Relaxed structures from a DFT study of Si on O's site in ZnO (P63mc)

They can include metastable forms and reference structures, such as a clean host or a free molecule. Learned potentials proposed many of the starting structures, and made any amorphous part.

A periodic cell (O35SiZn36, charge +2), relaxed in r2SCAN with forces of up to 0.24 eV/Å left:
72
Lattice="9.7064 0 0 4.8532 8.406 0 0 0 10.4233" pbc="T T T"
Zn 6.505 1.841 0.024
Zn 6.404 7.388 0.029
Zn 12.851 7.38 0.023
Zn 9.646 1.498 0.366
O 10.421 3.316 0.746
Si 2.28 3.511 1.138
O 8.127 4.678 1.809
O 2.924 2.164 1.879
O 9.708 7.462 1.948
O 6.528 1.831 1.991
O 4.996 4.692 1.978
O 6.471 7.541 1.99
O 12.945 7.503 1.985
O 11.878 4.71 2.22
Zn 8.059 6.523 2.545
Zn 4.993 0.86 2.637
Zn 1.274 0.967 2.63
Zn 8.304 0.989 2.56
Zn 9.497 3.515 2.558
Zn 6.588 3.719 2.557
Zn 4.862 6.579 2.604
Zn 11.347 6.588 2.625
Zn 3.766 3.922 3.188
O 8.044 0.928 4.53
O 6.399 3.73 4.532
O 9.667 3.725 4.467
O 8.034 6.547 4.508
O 1.558 0.952 4.569
O 4.773 0.958 4.552
O 4.808 6.499 4.582
O 11.275 6.53 4.587
O 3.249 3.716 4.959
Zn 8.044 4.684 5.11
Zn 6.446 1.867 5.175
Zn 9.633 1.873 5.207
Zn 11.226 4.676 5.213
Zn 6.43 7.473 5.175
Zn 9.641 7.463 5.158
Zn 12.911 7.483 5.181
Zn 3.159 1.776 5.316
Zn 4.963 4.739 5.424
O 7.887 4.694 7.046
O 6.376 7.479 7.146
O 9.617 7.454 7.128
O 6.429 1.833 7.152
O 9.606 1.91 7.163
O 11.169 4.652 7.224
O 12.898 7.478 7.159
O 3.153 1.815 7.334
O 4.758 4.655 7.363
Zn 3.095 3.722 7.632
Zn 11.267 6.585 7.706
Zn 1.447 0.908 7.819
Zn 4.846 0.883 7.767
Zn 8.041 0.917 7.833
Zn 6.401 3.671 7.822
Zn 9.394 3.721 7.84
Zn 7.992 6.53 7.761
Zn 4.787 6.569 7.851
Zn 10.474 4.758 9.649
O 11.263 6.496 9.735
O 8.015 6.58 9.744
O 1.51 0.857 9.799
O 4.917 0.89 9.775
O 8.094 0.881 9.813
O 6.422 3.685 9.794
O 4.78 6.498 9.819
Zn 3.227 1.583 10.149
O 3.092 3.701 10.13
Zn 8.085 4.634 10.201
Zn 4.864 4.662 10.422
Zn 9.659 7.427 10.4

A periodic cell (O35SiZn36, charge +6), relaxed in HSE06 with forces of up to 0.22 eV/Å left:
72
Lattice="9.7064 0 0 4.8532 8.406 0 0 0 10.4233" pbc="T T T"
Zn 12.934 7.485 0.003
O 1.61 1.395 0.134
Zn 4.824 4.668 0.072
Zn 6.42 7.424 0.137
Si 2.337 2.594 1.005
O 11.222 3.793 1.764
O 6.451 1.882 1.944
O 8.046 4.648 1.923
O 4.761 4.674 2.042
O 9.667 7.452 1.968
O 12.931 7.473 1.981
O 6.435 7.485 2.072
O 3.172 1.903 2.222
Zn 4.896 0.908 2.588
Zn 6.427 3.75 2.599
Zn 8.068 6.481 2.599
Zn 7.805 0.809 2.701
Zn 9.565 3.95 2.736
Zn 4.816 6.537 2.671
Zn 11.292 6.789 2.679
Zn 3.412 3.859 3.047
Zn 1.917 0.588 3.086
O 6.436 3.738 4.549
O 8.063 6.531 4.546
O 11.326 6.487 4.541
O 4.862 0.893 4.558
O 8.098 0.915 4.56
O 9.667 3.741 4.594
O 4.822 6.515 4.613
O 1.625 0.927 4.906
O 3.215 3.722 4.897
Zn 6.471 1.897 5.171
Zn 9.602 1.913 5.241
Zn 8.007 4.685 5.234
Zn 9.682 7.413 5.186
Zn 3.363 1.821 5.3
Zn 4.947 4.713 5.328
Zn 11.231 4.702 5.289
Zn 6.449 7.273 5.31
Zn 12.939 7.438 5.256
O 6.486 1.908 7.121
O 9.683 7.382 7.139
Zn 1.504 0.88 7.222
O 7.983 4.715 7.177
O 12.924 7.446 7.203
O 9.639 1.909 7.275
O 4.836 4.685 7.285
O 11.262 4.675 7.261
O 6.425 7.424 7.262
O 3.217 1.828 7.392
Zn 3.204 3.796 7.437
Zn 5.088 0.77 7.681
Zn 9.582 3.829 7.726
Zn 8.011 0.886 7.76
Zn 11.315 6.555 7.827
Zn 6.442 3.725 7.863
Zn 4.806 6.538 7.924
Zn 8.065 6.543 7.865
Zn 3.277 1.62 9.332
O 4.932 0.839 9.676
O 9.591 3.819 9.724
O 8.036 0.91 9.769
O 6.378 3.741 9.827
O 8.012 6.633 9.838
O 11.329 6.554 9.825
Zn 9.548 1.95 9.889
O 4.84 6.537 9.895
Zn 11.157 4.761 10.211
O 3.132 3.444 10.254
Zn 6.425 1.883 10.386
Zn 7.964 4.732 10.365
Zn 9.681 7.455 10.415

A periodic cell (O35SiZn36, charge +5, net moment 1 μB), relaxed in HSE06 with forces of up to 0.17 eV/Å left:
72
Lattice="9.7064 0 0 4.8532 8.406 0 0 0 10.4233" pbc="T T T"
Zn 9.677 7.469 -0.001
Zn 12.932 7.486 0.018
O 1.644 1.404 0.134
Zn 4.824 4.673 0.076
Zn 6.432 7.413 0.155
Si 2.37 2.606 1.011
O 11.265 3.834 1.755
O 8.064 4.634 1.944
O 6.46 1.869 1.965
O 4.762 4.68 2.05
O 9.679 7.469 1.97
O 12.963 7.529 1.985
O 6.464 7.463 2.085
O 3.168 1.911 2.245
Zn 4.899 0.918 2.61
Zn 8.071 0.979 2.607
Zn 6.43 3.743 2.599
Zn 8.112 6.467 2.628
Zn 9.503 3.61 2.656
Zn 4.82 6.548 2.667
Zn 11.327 6.889 2.702
Zn 1.668 0.695 2.987
Zn 3.367 3.903 3.04
O 8.07 0.896 4.547
O 4.856 0.889 4.58
O 6.432 3.732 4.555
O 9.655 3.725 4.562
O 4.821 6.515 4.615
O 8.08 6.508 4.573
O 11.331 6.501 4.552
O 1.603 0.909 4.879
O 3.203 3.731 4.901
Zn 3.323 1.808 5.237
Zn 6.477 1.88 5.157
Zn 9.575 1.903 5.219
Zn 8.026 4.659 5.228
Zn 9.684 7.412 5.199
Zn 4.952 4.713 5.321
Zn 11.184 4.703 5.251
Zn 6.464 7.287 5.275
Zn 12.939 7.454 5.256
O 6.495 1.904 7.122
Zn 1.494 0.874 7.21
O 9.634 1.901 7.228
O 7.999 4.692 7.184
O 11.241 4.672 7.237
O 6.432 7.415 7.247
O 9.684 7.379 7.154
O 12.926 7.451 7.214
O 4.833 4.679 7.284
O 3.211 1.823 7.364
Zn 3.188 3.793 7.368
Zn 5.085 0.776 7.664
Zn 8.032 0.9 7.782
Zn 9.589 3.784 7.763
Zn 11.319 6.542 7.826
Zn 6.444 3.718 7.863
Zn 4.811 6.538 7.917
Zn 8.065 6.524 7.858
Zn 3.272 1.649 9.303
O 4.921 0.846 9.664
O 8.022 0.916 9.778
O 6.379 3.74 9.83
O 9.592 3.801 9.755
O 8.018 6.622 9.835
O 11.327 6.557 9.823
O 4.844 6.543 9.891
Zn 9.497 1.958 10.153
O 3.155 3.447 10.248
Zn 11.138 4.778 10.275
Zn 6.402 1.88 10.417
Zn 7.964 4.728 10.398

A periodic cell (O35SiZn36, charge +4), relaxed in HSE06 with forces of up to 0.22 eV/Å left:
72
Lattice="9.7064 0 0 4.8532 8.406 0 0 0 10.4233" pbc="T T T"
Zn 6.404 1.877 0.004
Zn 7.98 4.722 0.004
Zn 12.932 7.497 0.016
O 1.71 1.429 0.12
Zn 4.837 4.685 0.076
Zn 6.446 7.434 0.172
Zn 9.428 1.961 0.25
Si 2.424 2.639 1.001
O 11.336 3.901 1.737
O 6.459 1.85 1.978
O 8.101 4.632 1.971
O 9.674 7.476 1.965
O 12.955 7.525 1.986
O 4.798 4.685 2.056
O 6.456 7.504 2.102
O 3.178 1.95 2.259
Zn 8.192 1.039 2.55
Zn 4.87 0.928 2.609
Zn 9.512 3.421 2.592
Zn 6.463 3.729 2.601
Zn 8.1 6.483 2.635
Zn 4.822 6.555 2.657
Zn 11.324 6.918 2.719
Zn 1.309 0.854 2.828
Zn 3.364 3.933 3.032
O 8.048 0.877 4.517
O 9.652 3.712 4.516
O 4.844 0.886 4.59
O 6.44 3.72 4.567
O 4.805 6.507 4.613
O 8.079 6.49 4.583
O 11.323 6.498 4.568
O 1.556 0.903 4.78
O 3.198 3.735 4.903
Zn 3.256 1.786 5.133
Zn 6.478 1.859 5.154
Zn 9.543 1.898 5.204
Zn 8.051 4.639 5.23
Zn 11.151 4.687 5.243
Zn 6.46 7.33 5.197
Zn 9.673 7.41 5.199
Zn 4.964 4.711 5.314
Zn 12.933 7.465 5.265
O 6.522 1.89 7.13
Zn 1.492 0.86 7.2
O 9.639 1.886 7.175
O 11.228 4.647 7.24
O 8.037 4.66 7.2
O 6.441 7.4 7.201
O 9.688 7.37 7.157
O 12.93 7.462 7.231
O 3.212 1.803 7.327
Zn 3.188 3.775 7.314
O 4.84 4.669 7.281
Zn 5.086 0.779 7.641
Zn 8.064 6.504 7.845
Zn 11.326 6.524 7.816
Zn 8.075 0.919 7.856
Zn 6.458 3.709 7.864
Zn 9.602 3.711 7.854
Zn 4.823 6.537 7.906
Zn 3.267 1.663 9.272
O 4.925 0.855 9.645
O 8.063 0.947 9.823
O 6.392 3.743 9.834
O 9.59 3.724 9.828
O 8.018 6.616 9.83
O 11.324 6.557 9.814
O 4.858 6.559 9.885
O 3.201 3.466 10.222
Zn 11.1 4.788 10.301
Zn 9.675 7.483 10.417

A periodic cell (O35SiZn36, charge +2), relaxed in HSE06 with forces of up to 0.16 eV/Å left:
72
Lattice="9.7064 0 0 4.8532 8.406 0 0 0 10.4233" pbc="T T T"
Zn 6.355 1.837 0.012
Zn 4.848 4.679 0.018
Zn 7.989 4.652 0.018
Zn 12.933 7.505 0.015
Zn 9.371 1.994 0.313
O 1.608 1.759 0.74
Si 2.557 3.003 1.147
O 6.489 7.499 1.835
O 11.436 4.244 1.866
O 6.494 1.865 1.979
O 8.147 4.646 1.983
O 4.936 4.782 1.995
O 9.701 7.489 1.952
O 12.934 7.526 1.988
O 3.544 2.331 2.225
Zn 8.07 6.529 2.546
Zn 1.329 0.866 2.553
Zn 4.911 0.941 2.623
Zn 8.206 1.07 2.575
Zn 9.568 3.458 2.64
Zn 6.514 3.732 2.599
Zn 4.89 6.643 2.566
Zn 11.325 6.71 2.642
Zn 3.65 4.088 3.183
O 1.582 0.903 4.467
O 8.048 0.896 4.546
O 4.8 6.479 4.54
O 8.065 6.491 4.508
O 11.298 6.465 4.55
O 4.819 0.897 4.584
O 6.413 3.718 4.58
O 9.688 3.686 4.58
O 3.228 3.762 4.954
Zn 6.45 7.421 5.107
Zn 3.187 1.782 5.206
Zn 6.452 1.843 5.192
Zn 9.666 1.805 5.199
Zn 8.059 4.64 5.18
Zn 9.658 7.424 5.165
Zn 12.919 7.45 5.185
Zn 11.21 4.659 5.308
Zn 4.968 4.729 5.422
O 6.398 7.284 7.044
O 9.656 7.401 7.133
O 3.161 1.753 7.217
O 6.457 1.827 7.171
O 9.694 1.757 7.157
O 8.044 4.588 7.153
O 12.899 7.437 7.162
O 11.247 4.623 7.325
O 4.8 4.595 7.356
Zn 3.164 3.627 7.611
Zn 4.872 0.856 7.71
Zn 1.468 0.676 7.81
Zn 8.056 0.89 7.823
Zn 9.605 3.603 7.796
Zn 4.778 6.502 7.828
Zn 8.042 6.462 7.77
Zn 11.281 6.551 7.772
Zn 6.465 3.664 7.861
Zn 2.897 1.102 9.647
O 4.794 0.895 9.734
O 8.044 0.953 9.805
O 6.397 3.698 9.829
O 9.587 3.687 9.779
O 4.788 6.511 9.801
O 8.089 6.455 9.756
O 11.31 6.603 9.778
Zn 11.076 4.795 10.137
O 3.122 3.625 10.155
Zn 6.436 7.471 10.225
Zn 9.647 7.454 10.399

A periodic cell (O35SiZn36, charge +6), relaxed in DD-RSH-CAM:
72
Lattice="9.7064 0 0 4.8532 8.406 0 0 0 10.4233" pbc="T T T"
Zn 12.928 7.482 0
O 1.622 1.413 0.142
Zn 4.834 4.659 0.091
Zn 6.422 7.388 0.147
Si 2.321 2.605 1.014
O 11.214 3.79 1.768
O 6.446 1.881 1.948
O 8.052 4.649 1.925
O 9.656 7.47 1.967
O 12.922 7.475 1.98
O 4.769 4.675 2.06
O 6.434 7.485 2.082
O 3.149 1.923 2.232
Zn 4.885 0.922 2.583
Zn 6.436 3.748 2.597
Zn 8.067 6.482 2.595
Zn 7.801 0.808 2.705
Zn 9.566 3.947 2.745
Zn 4.806 6.543 2.668
Zn 11.28 6.801 2.674
Zn 3.411 3.846 3.048
Zn 1.924 0.59 3.093
O 6.442 3.737 4.548
O 8.061 6.527 4.544
O 11.315 6.498 4.539
O 4.853 0.903 4.554
O 8.094 0.916 4.567
O 9.667 3.735 4.606
O 4.818 6.52 4.611
O 1.625 0.921 4.925
O 3.217 3.733 4.91
Zn 6.467 1.897 5.178
Zn 8.009 4.685 5.239
Zn 9.672 7.422 5.188
Zn 3.358 1.83 5.3
Zn 9.595 1.91 5.261
Zn 4.953 4.718 5.315
Zn 11.226 4.715 5.286
Zn 6.447 7.266 5.309
Zn 12.934 7.435 5.26
O 6.487 1.902 7.124
O 9.68 7.388 7.139
Zn 1.524 0.875 7.188
O 7.989 4.71 7.179
O 12.924 7.44 7.206
O 9.647 1.897 7.296
O 4.848 4.685 7.271
O 11.265 4.681 7.255
O 6.426 7.416 7.259
O 3.224 1.832 7.392
Zn 3.211 3.801 7.378
Zn 5.074 0.778 7.686
Zn 9.589 3.826 7.718
Zn 8.008 0.879 7.761
Zn 11.309 6.558 7.825
Zn 6.443 3.724 7.859
Zn 4.809 6.532 7.922
Zn 8.062 6.537 7.864
Zn 3.292 1.668 9.334
O 4.927 0.846 9.675
O 9.6 3.813 9.708
O 8.044 0.908 9.765
Zn 9.574 1.938 9.842
O 6.381 3.733 9.828
O 8.014 6.615 9.84
O 11.319 6.553 9.824
O 4.833 6.525 9.898
Zn 11.169 4.75 10.187
O 3.128 3.446 10.285
Zn 6.436 1.874 10.386
Zn 7.979 4.71 10.366
Zn 9.673 7.461 10.41

A periodic cell (O35SiZn36, charge +5, net moment 1 μB), relaxed in DD-RSH-CAM with forces of up to 0.25 eV/Å left:
72
Lattice="9.7064 0 0 4.8532 8.406 0 0 0 10.4233" pbc="T T T"
Zn 12.927 7.481 0.014
O 1.654 1.418 0.145
Zn 4.839 4.665 0.097
Zn 6.432 7.38 0.163
Si 2.355 2.623 1.01
O 11.267 3.842 1.755
O 8.071 4.639 1.942
O 6.452 1.865 1.963
O 9.663 7.482 1.97
O 12.943 7.512 1.986
O 4.778 4.678 2.068
O 6.455 7.465 2.091
O 3.146 1.936 2.246
Zn 4.881 0.93 2.607
Zn 8.033 0.949 2.623
Zn 6.446 3.737 2.601
Zn 8.098 6.474 2.624
Zn 9.523 3.656 2.67
Zn 4.81 6.55 2.667
Zn 11.305 6.877 2.701
Zn 1.662 0.707 2.987
Zn 3.374 3.891 3.042
O 4.851 0.896 4.576
O 8.063 0.892 4.559
O 6.442 3.73 4.558
O 9.662 3.73 4.574
O 4.816 6.518 4.615
O 8.077 6.506 4.569
O 11.32 6.506 4.558
O 1.607 0.905 4.895
O 3.208 3.736 4.914
Zn 3.322 1.812 5.239
Zn 6.473 1.88 5.169
Zn 9.572 1.9 5.213
Zn 8.028 4.662 5.235
Zn 9.675 7.419 5.2
Zn 4.959 4.717 5.311
Zn 11.19 4.711 5.263
Zn 6.46 7.284 5.269
Zn 12.935 7.448 5.266
O 6.493 1.901 7.128
Zn 1.503 0.876 7.175
O 9.632 1.897 7.222
O 8.002 4.692 7.188
O 11.25 4.675 7.242
O 6.432 7.412 7.24
O 9.683 7.382 7.152
O 12.928 7.445 7.222
Zn 3.2 3.794 7.334
O 4.846 4.68 7.273
O 3.216 1.825 7.365
Zn 5.074 0.78 7.668
Zn 9.595 3.781 7.748
Zn 8.032 0.897 7.777
Zn 11.315 6.546 7.826
Zn 6.447 3.72 7.86
Zn 4.817 6.533 7.915
Zn 8.062 6.525 7.854
Zn 3.277 1.678 9.307
O 4.916 0.849 9.66
O 9.599 3.797 9.736
O 8.031 0.912 9.774
O 6.386 3.732 9.832
O 8.02 6.613 9.834
O 11.32 6.552 9.823
O 4.838 6.531 9.894
Zn 9.518 1.95 10.121
O 3.167 3.446 10.271
Zn 11.155 4.761 10.254
Zn 6.411 1.87 10.411
Zn 7.978 4.715 10.392
Zn 9.675 7.47 10.419

A periodic cell (O35SiZn36, charge +4), relaxed in DD-RSH-CAM:
72
Lattice="9.7064 0 0 4.8532 8.406 0 0 0 10.4233" pbc="T T T"
Zn 12.926 7.488 0.013
O 1.717 1.446 0.14
Zn 4.846 4.671 0.097
Zn 9.45 1.957 0.167
Zn 6.444 7.394 0.177
Si 2.413 2.649 1.01
O 11.334 3.899 1.735
O 6.448 1.854 1.971
O 8.097 4.637 1.963
O 9.666 7.489 1.964
O 12.944 7.513 1.983
O 4.801 4.684 2.074
O 6.453 7.491 2.103
O 3.159 1.968 2.267
Zn 4.863 0.935 2.612
Zn 8.158 1.018 2.563
Zn 9.517 3.459 2.604
Zn 6.469 3.728 2.604
Zn 8.098 6.484 2.634
Zn 4.812 6.558 2.66
Zn 11.31 6.915 2.718
Zn 1.348 0.837 2.85
Zn 3.365 3.922 3.037
O 8.042 0.879 4.534
O 9.658 3.719 4.532
O 4.842 0.892 4.591
O 6.446 3.722 4.568
O 4.805 6.512 4.614
O 8.077 6.491 4.584
O 11.318 6.503 4.571
O 1.565 0.899 4.817
O 3.204 3.739 4.917
Zn 3.263 1.792 5.146
Zn 6.474 1.863 5.164
Zn 9.545 1.898 5.192
Zn 8.052 4.644 5.232
Zn 6.459 7.321 5.207
Zn 9.669 7.415 5.198
Zn 4.969 4.716 5.306
Zn 11.158 4.697 5.251
Zn 12.93 7.462 5.268
O 6.514 1.887 7.134
Zn 1.496 0.871 7.16
O 9.633 1.887 7.167
O 8.034 4.665 7.201
O 11.236 4.653 7.243
O 6.439 7.405 7.204
O 9.687 7.375 7.154
O 12.93 7.456 7.234
O 3.212 1.811 7.339
Zn 3.199 3.779 7.277
O 4.85 4.674 7.271
Zn 5.071 0.784 7.648
Zn 8.073 0.917 7.838
Zn 9.605 3.715 7.827
Zn 8.061 6.509 7.841
Zn 11.32 6.53 7.818
Zn 6.458 3.71 7.861
Zn 4.826 6.535 7.906
Zn 3.274 1.688 9.283
O 4.917 0.854 9.642
O 8.06 0.935 9.812
O 6.394 3.734 9.835
O 9.598 3.733 9.804
O 8.02 6.605 9.83
O 11.315 6.551 9.815
O 4.849 6.541 9.891
O 3.204 3.461 10.251
Zn 11.124 4.769 10.279
Zn 6.409 1.865 10.419
Zn 7.99 4.708 10.417
Zn 9.671 7.482 10.416

A periodic cell (O35SiZn36, charge +2), relaxed in HSE06:
72
Lattice="9.7064 0 0 4.8532 8.406 0 0 0 10.4233" pbc="T T T"
Zn 6.363 1.831 0.008
Zn 4.849 4.664 0.035
Zn 8.008 4.651 0.021
Zn 12.935 7.485 0.013
Zn 9.433 1.956 0.196
O 1.605 1.744 0.784
Si 2.547 2.984 1.216
O 6.477 7.498 1.843
O 11.433 4.218 1.935
O 9.687 7.492 1.947
O 6.494 1.859 1.973
O 8.143 4.64 1.985
O 4.917 4.768 2.016
O 12.93 7.527 1.983
O 3.527 2.321 2.298
Zn 8.059 6.53 2.548
Zn 1.205 0.849 2.575
Zn 4.904 0.94 2.617
Zn 8.204 1.077 2.575
Zn 9.564 3.453 2.645
Zn 6.505 3.726 2.593
Zn 4.882 6.634 2.558
Zn 11.313 6.747 2.645
Zn 3.603 4.118 3.21
O 1.565 0.9 4.479
O 4.803 6.495 4.535
O 8.06 6.496 4.513
O 11.297 6.477 4.548
O 4.83 0.891 4.581
O 8.04 0.894 4.558
O 6.422 3.716 4.573
O 9.674 3.684 4.594
O 3.226 3.772 5.004
Zn 6.452 7.432 5.122
Zn 3.184 1.759 5.157
Zn 6.449 1.845 5.194
Zn 9.656 1.804 5.21
Zn 8.056 4.647 5.183
Zn 9.652 7.428 5.172
Zn 12.92 7.452 5.193
Zn 11.179 4.678 5.289
Zn 5.008 4.755 5.398
O 6.401 7.301 7.06
O 9.658 7.402 7.138
O 3.169 1.742 7.181
O 6.458 1.835 7.172
O 9.692 1.763 7.17
O 8.041 4.599 7.156
O 12.906 7.434 7.166
O 4.826 4.612 7.33
O 11.243 4.635 7.313
Zn 3.181 3.64 7.384
Zn 4.872 0.861 7.707
Zn 1.482 0.696 7.821
Zn 8.052 0.888 7.807
Zn 9.606 3.617 7.778
Zn 4.787 6.505 7.842
Zn 8.04 6.47 7.777
Zn 11.284 6.558 7.775
Zn 6.467 3.669 7.87
Zn 2.915 1.18 9.637
O 4.803 0.885 9.729
O 8.045 0.936 9.797
O 6.407 3.696 9.836
O 9.605 3.694 9.768
O 4.8 6.501 9.813
O 8.082 6.462 9.761
O 11.316 6.576 9.78
Zn 11.152 4.744 10.077
O 3.135 3.577 10.225
Zn 6.449 7.491 10.241
Zn 9.653 7.441 10.394

A periodic cell (O35SiZn36, charge +2), relaxed in DD-RSH-CAM:
72
Lattice="9.7064 0 0 4.8532 8.406 0 0 0 10.4233" pbc="T T T"
Zn 6.368 1.827 0
Zn 8.021 4.641 0.012
Zn 12.928 7.474 0.007
Zn 9.476 1.932 0.103
Zn 4.851 4.646 0.052
O 1.605 1.725 0.787
Si 2.531 2.958 1.221
O 11.434 4.192 1.925
O 6.47 7.48 1.874
O 6.48 1.859 1.968
O 8.138 4.642 1.98
O 4.908 4.753 2.03
O 9.68 7.5 1.954
O 12.926 7.514 1.979
O 3.495 2.314 2.313
Zn 1.233 0.839 2.59
Zn 4.894 0.952 2.62
Zn 8.176 1.058 2.583
Zn 6.506 3.723 2.593
Zn 8.065 6.523 2.558
Zn 4.866 6.618 2.565
Zn 9.57 3.485 2.651
Zn 11.305 6.775 2.655
Zn 3.574 4.1 3.201
O 1.565 0.9 4.503
O 4.801 6.498 4.539
O 8.064 6.498 4.521
O 4.832 0.897 4.58
O 8.03 0.89 4.57
O 6.43 3.718 4.572
O 9.678 3.703 4.602
O 11.296 6.489 4.552
O 3.232 3.784 5.013
Zn 6.45 7.424 5.123
Zn 3.19 1.765 5.156
Zn 9.645 1.817 5.187
Zn 6.447 1.851 5.201
Zn 8.055 4.651 5.193
Zn 9.651 7.437 5.178
Zn 12.921 7.452 5.205
Zn 11.185 4.692 5.292
Zn 5.01 4.755 5.385
O 9.674 1.785 7.149
O 6.401 7.307 7.062
O 9.661 7.408 7.142
O 3.18 1.753 7.177
O 6.457 1.843 7.177
O 8.04 4.614 7.164
O 12.91 7.431 7.178
Zn 3.194 3.658 7.334
O 4.838 4.623 7.316
O 11.251 4.645 7.31
Zn 1.482 0.723 7.747
Zn 4.88 0.863 7.712
Zn 8.053 0.892 7.793
Zn 9.61 3.635 7.763
Zn 8.039 6.484 7.783
Zn 11.284 6.564 7.785
Zn 6.468 3.678 7.87
Zn 4.797 6.507 7.852
Zn 2.918 1.211 9.617
O 4.806 0.877 9.724
O 8.041 0.923 9.788
O 6.411 3.694 9.838
O 9.614 3.7 9.752
O 4.795 6.483 9.822
O 8.08 6.462 9.771
O 11.307 6.565 9.785
Zn 11.175 4.729 10.082
O 3.134 3.55 10.255
Zn 6.449 7.444 10.289
Zn 9.653 7.444 10.4

A periodic cell (O35SiZn36, charge +6), relaxed in r2SCAN:
72
Lattice="9.7064 0 0 4.8532 8.406 0 0 0 10.4233" pbc="T T T"
O 1.612 1.388 0.138
Zn 4.819 4.67 0.062
Zn 6.418 7.429 0.128
Si 2.327 2.597 1.023
O 11.216 3.802 1.792
O 6.451 1.886 1.942
O 8.031 4.648 1.907
O 4.756 4.677 2.03
O 9.649 7.451 1.956
O 12.927 7.466 1.969
O 6.425 7.494 2.063
O 3.171 1.91 2.249
Zn 4.894 0.904 2.578
Zn 6.416 3.751 2.588
Zn 8.054 6.478 2.591
Zn 7.813 0.808 2.698
Zn 9.547 3.943 2.739
Zn 4.808 6.538 2.659
Zn 11.278 6.78 2.663
Zn 1.912 0.58 3.11
Zn 3.412 3.877 3.066
O 6.438 3.732 4.538
O 8.061 6.527 4.542
O 11.323 6.497 4.538
O 4.872 0.889 4.551
O 8.106 0.905 4.565
O 9.657 3.737 4.607
O 4.822 6.518 4.604
O 1.629 0.923 4.935
O 3.213 3.731 4.926
Zn 6.48 1.891 5.169
Zn 8.001 4.684 5.242
Zn 9.678 7.415 5.189
Zn 3.374 1.82 5.293
Zn 9.608 1.905 5.253
Zn 4.963 4.718 5.326
Zn 11.218 4.713 5.28
Zn 6.449 7.266 5.323
Zn 12.938 7.432 5.254
O 6.498 1.912 7.116
O 9.674 7.377 7.139
Zn 1.524 0.88 7.249
O 7.981 4.712 7.181
O 12.926 7.438 7.197
O 9.645 1.905 7.293
O 4.847 4.685 7.283
O 11.258 4.682 7.259
O 6.427 7.417 7.277
O 3.241 1.826 7.379
Zn 3.205 3.796 7.396
Zn 5.098 0.769 7.677
Zn 9.585 3.828 7.728
Zn 8.012 0.876 7.76
Zn 11.312 6.56 7.828
Zn 6.442 3.719 7.863
Zn 4.801 6.534 7.921
Zn 8.064 6.534 7.877
Zn 3.284 1.654 9.322
O 4.936 0.846 9.677
O 9.601 3.819 9.729
O 8.027 0.907 9.763
O 6.377 3.74 9.82
O 8.011 6.631 9.838
O 11.326 6.566 9.819
Zn 9.558 1.936 9.872
O 4.838 6.538 9.886
Zn 11.173 4.766 10.213
O 3.135 3.456 10.27
Zn 6.43 1.886 10.392
Zn 7.972 4.725 10.355
Zn 9.676 7.463 10.411
Zn 12.935 7.485 10.422
